{"compound": "GaCuTiSi", "space_group": "Pmmm", "method": "r2SCAN+rVV10", "V/N [Å³ per atom]": 14}
{"compound": "LaOBr2", "space_group": "C2/m", "method": "r2SCAN+rVV10 with independent particles and HSE06's gap, where absorption reaches 1 per μm", "remark": "by direct transitions alone, 0.14 eV above the indirect gap", "photon energy at which the absorption coefficient reaches 1 μm⁻¹ [eV]": 3.29}
{"compound": "Ga3Pd4Si", "space_group": "R3", "method": "r2SCAN+rVV10", "net magnetization [μB per atom]": 0.0}
{"compound": "NiMoP2", "space_group": "P63/mmc", "method": "r²SCAN", "heat of formation [eV atom⁻¹]": -0.6}
{"compound": "rock-salt strontium oxide", "space_group": "Fm-3m", "method": "r²SCAN", "conduction-band density of states effective mass [m0]": 1.21, "electron effective mass in the lightest direction [m0]": 0.52, "m*e along the heaviest axis [m0]": 0.52, "energy separation to the next conduction band at the CBM [eV]": 4.69, "hole DOS mass [m0]": 4.85, "hole effective mass in the lightest direction [m0]": 1.41, "measured": "electron mass = 0.77 m_e (polaron, Hall mobility)"}
{"compound": "beryllium diphosphide", "space_group": "I41/amd", "method": "HSE", "remark": "without LO-TO splitting", "highest phonon wavenumber at q = 0 (without LO–TO splitting) [1/cm]": 706}
{"compound": "Hg2BOF3", "space_group": "Cm", "method": "r2SCAN+rVV10", "net magnetization [μB per atom]": 0.0}
{"compound": "BeMgSe2", "space_group": "I-42d", "method": "r2SCAN+rVV10", "density [g/cm³]": 3.76, "E_hull (compound itself excluded from the hull) [meV atom⁻¹]": 53, "cohesive energy per atom [eV atom⁻¹]": 3.93}
{"compound": "Li2ThC3N6", "space_group": "P63/mcm", "method": "r²SCAN", "high-frequency dielectric constant ε∞ (r2SCAN)": 3.82}
{"compound": "ReTaHf2", "space_group": "Fm-3m", "method": "r2SCAN+rVV10", "theoretical energy gap [eV]": 0.0}
{"compound": "AuCu3-type In3Y", "space_group": "Pm-3m", "method": "phonons alone in r2SCAN, at 300 K", "r2SCAN electron mean free path at room temperature [nm]": 9.6}
{"compound": "SrCaGe", "space_group": "Pnma", "method": "r²SCAN", "density [g/cm³]": 3.63, "E_hull (compound itself excluded from the hull) [meV atom⁻¹]": -32, "cohesive energy per atom [eV atom⁻¹]": 3.31}
{"compound": "Cu20Ge19O30", "space_group": "P2/m", "method": "r²SCAN", "net magnetization [μB per atom]": 0.0}
{"compound": "TaHfB3", "space_group": "Cmcm", "method": "GGA-PBEsol", "density [g/cm³]": 11.26, "DOS at the Fermi level [per eV per atom]": 0.35}
{"compound": "GaNi3Hf3", "space_group": "Cmcm", "method": "r2SCAN+rVV10", "V/N [Å³ per atom]": 16}
{"compound": "BiCaO2I", "space_group": "Cmcm", "method": "HSE", "theoretical direct gap Eg^dir [eV]": 4.13, "density [g/cm³]": 6.22, "E_hull (compound itself excluded from the hull) [meV atom⁻¹]": -91}
{"compound": "MgNa2P", "space_group": "P4/nmm", "method": "r2SCAN+rVV10", "net magnetization [μB per atom]": 0.0}
{"compound": "Mg2OsH6", "space_group": "R-3", "system": "gap: HSE06, wavelength: 532, thickness: 500", "method": "HSE06 (with PBE's spin-orbit coupling added)", "theoretical difference between the minimum direct and fundamental band gaps including spin–orbit coupling [eV]": 0.01}
{"compound": "KNaH2", "space_group": "R-3m", "method": "rev-vdW-DF2", "heat of formation [eV atom⁻¹]": -0.2}
{"compound": "PdZrHfH2", "space_group": "I4mm", "method": "r²SCAN", "density [g/cm³]": 9.91, "E_hull (compound itself excluded from the hull) [meV atom⁻¹]": 78, "DOS at the Fermi level [per eV per atom]": 0.63}
{"compound": "β-NaFeO2-type magnesium silicon nitride", "method": "evGW0 from r2SCAN", "minimum vertical QP gap in eigenvalue-only self-consistent GW with fixed W (evGW0) [eV]": 6.99, "measured": "MgSiN2 (Pna21): smallest direct gap = 6.35 eV (film, optical transmittance)"}
{"compound": "InZrScN", "space_group": "P63mc", "method": "r²SCAN", "V/N [Å³ per atom]": 17}
{"compound": "La4AsP3", "space_group": "Pm-3m", "method": "GGA-PBEsol", "net magnetization [μB per atom]": 0.0}
{"compound": "cubic perovskite CsCaBr3", "space_group": "Pm-3m", "method": "HSE", "theoretical direct gap Eg^dir [eV]": 5.96}
{"compound": "Hg6PF9Te4", "space_group": "I4/m", "method": "r2SCAN with independent particles and HSE06's gap", "independent-particle electronic dielectric constant": 5.05, "Abbe number": 9.7, "polarization anisotropy of the absorption onset [eV]": 0.33, "theoretical maximum solar cell efficiency for a film 500 nm thick [%]": 1.5}
{"compound": "Li2AgF3", "space_group": "P-3m1", "method": "HSE", "theoretical direct gap Eg^dir [eV]": 4.32}
{"compound": "potassium pentavanadate", "space_group": "P31m", "method": "HSE", "theoretical direct gap Eg^dir [eV]": 3.61}
{"compound": "Ru2NbAl", "space_group": "Fm-3m", "method": "r²SCAN", "heat of formation [eV atom⁻¹]": -0.7}
{"compound": "Pb3TeI3Cl", "space_group": "P-3m1", "system": "carriers: electrons", "method": "PBEsol, with HSE06's band energies", "μe (best axis, full e–ph matrix elements) [cm²/Vs]": 150, "basal-plane electron mobility [cm²/Vs]": 150, "μe ∥ c in a uniaxial crystal [cm²/Vs]": 0, "weighted electron mobility μ(m*_DOS/me)^(3/2) [cm²/Vs]": 15, "electron transport relaxation time τe [fs]": 11, "abs(S) at ne = 10¹⁸ cm⁻³ (same model) [μV/K]": 310}
{"compound": "TaCr4N5", "space_group": "P-6m2", "method": "r²SCAN", "theoretical energy gap [eV]": 0.1}
{"compound": "LiAlGe", "space_group": "P4/nmm", "method": "GGA-PBEsol", "heat of formation [eV atom⁻¹]": -0.2}
{"compound": "La4Si3", "space_group": "I4/mmm", "method": "r²SCAN", "net magnetization [μB per atom]": 0.1}